Computed values

Crystal  Space group  experiment  Theory  Remark  Result
LiOH  P4/nmm  a = 3.553, c = 4.348 Å  BLYP  -  lattice parameter a 3.584 Å; unit-cell parameter c 4.992 Å
ZnCs2Ge3Se8  P212121, #19  a = 7.576, b = 12.619, c = 17.654 Å (293 K, diffraction, on the paper's own axes)  vdW-DF2  -  lattice parameter a 7.882 Å; b lattice parameter 13.101 Å; unit-cell parameter c 18.448 Å
SnCoTi  F-43m, #216  a = 5.997 Å (C1_b half-Heusler, 298 K)  revPBE  -  lattice parameter a 5.989 Å
1T-CrTe2  P-3m1, #164  a = 3.79, c = 6.1 Å (1T, quoted from earlier experiment)  r²SCANh  -  lattice parameter a 3.893 Å; unit-cell parameter c 6.144 Å
InP  -  a = 5.868 Å (300 K)  PBE+D3  -  lattice parameter a 5.893 Å
hcp Dy  P63/mmc  a = 3.585, c = 5.659 Å (hcp, 293 K)  vdW-DF3-opt2  -  lattice parameter a 3.551 Å; unit-cell parameter c 5.546 Å
srebrodolskite (Fe2Ca2O5)  -  a = 5.429, b = 14.771, c = 5.559 Å (diffraction, on the paper's own axes)  revPBE  -  lattice parameter a 5.530 Å; b lattice parameter 14.953 Å; unit-cell parameter c 5.628 Å
rock-salt SrS  Fm-3m, #225  a = 6.02 Å  RPBE  -  lattice parameter a 6.136 Å
CsCl-type AlRh  -  a = 2.981 Å (B2)  BLYP  -  lattice parameter a 3.036 Å
CuCd(SeO3)2  P21/c  -  RPBE  it relaxed far from the starting structure  lattice parameter a 7.399 Å; b lattice parameter 12.808 Å; unit-cell parameter c 7.640 Å; crystallographic angle β 96.12 °
GaBa2Se4  P21/c, #14  a = 13.239, b = 6.431, c = 20.643 Å (single crystal, single-crystal X-ray diffraction, on the paper's own axes)  RPBE  -  lattice parameter a 13.573 Å; b lattice parameter 6.625 Å; unit-cell parameter c 21.509 Å; crystallographic angle β 104.21 °
BaNaP3O9  P212121, #19  a = 5.785, b = 11.055, c = 12.278 Å (diffraction, on the paper's own axes)  HSE06  -  lattice parameter a 5.853 Å; b lattice parameter 11.160 Å
zinc-blende GaN  F-43m  a = 4.52 Å (3C, 298 K)  r²SCAN+rVV10  -  lattice parameter a 4.488 Å
AlCl3  C2/m, #12  a = 5.914, b = 10.234, c = 6.148 Å (diffraction structure refinement, on the paper's own axes)  PBEsol  -  lattice parameter a 5.934 Å; b lattice parameter 10.276 Å; unit-cell parameter c 6.621 Å; crystallographic angle β 106.49 °
cubic Rb2TeI6  -  -  r2SCAN  -  lattice parameter a 11.770 Å
SnNb2C MAX phase  P63/mmc, #194  a = 3.24, c = 13.8 Å (MAX phase)  r2SCAN  -  lattice parameter a 3.270 Å; unit-cell parameter c 13.770 Å
PdSe  P42/mbc, #135  a = 11.565, c = 6.998 Å (153 K, diffraction)  vdW-DF-cx  -  lattice parameter a 11.630 Å; unit-cell parameter c 7.020 Å
orthorhombic HfPbO3  Pbam, #55  a = 5.84, b = 11.7, c = 8.19 Å (single crystal, 295 K, single-crystal X-ray diffraction, on the paper's own axes)  r²SCAN+D4  -  lattice parameter a 5.852 Å; b lattice parameter 11.714 Å; unit-cell parameter c 8.171 Å
Ni2MnIn  Fm-3m  a = 6.068 Å  optB88-vdW  -  lattice parameter a 6.045 Å
CaC2-type LuC2  -  a = 3.563, c = 5.964 Å (CaC2 type, 297 K, neutron diffraction)  HSE06  -  lattice parameter a 3.586 Å; unit-cell parameter c 6.041 Å
AgAsSe2  R-3m  a = 3.915, c = 20.376 Å (diffraction)  HSE06+D3  -  lattice parameter a 3.825 Å; unit-cell parameter c 19.255 Å
CaAlSiN3  Cc  -  BEEF-vdW  -  lattice parameter a 9.908 Å; b lattice parameter 5.691 Å; unit-cell parameter c 5.076 Å; crystallographic angle β 90.09 °
L12 Cu3Pd  -  a = 3.662 Å (α', ordered Cu3Au type)  revTPSS  -  lattice parameter a 3.650 Å
Ag2Lu  I4/mmm, #139  a = 3.628, c = 9.113 Å (MoSi2 type)  vdW-DF2  -  lattice parameter a 3.800 Å; unit-cell parameter c 9.389 Å